Calculated properties

## monoclinic Ag5 As2 Cu1 S8 (C2, no. 5), external pressure of 0.5 GPa
HSE06 results
calculated energy band gap: 1.64 eV

## monoclinic As3 B2 In2 P1 (Cm, no. 8)
HSE03 results
calculated energy band gap: 0.27 eV

## triclinic C7H6N4Se3 (P-1, no. 2), cell parameters taken from C7H6N4S3
GW (G₀W₀@PBEsol) results
calculated energy band gap: 2.91 eV

## AlB5N3As3 (Amm2)
r2SCAN+rVV10 results
calculated energy band gap: 0.00 eV

## MnAgCu2 (R-3m), at 5 GPa
r²SCAN results
calculated energy band gap: 0.00 eV

## SiO2 (P6222)
GW (G₀W₀@PBE) results
calculated energy band gap: 8.74 eV
experimental value: SiO2 (phase not stated): band gap = 9.0 eV (indirect)

## monoclinic Al2 Au2 S3 Se1 (C2, no. 5)
HSE06 results
calculated energy band gap: 2.52 eV

## alpha-PbO
rVV10 results
calculated energy band gap: 1.20 eV
experimental value: band gap = 1.94 eV (300 K, optical absorption)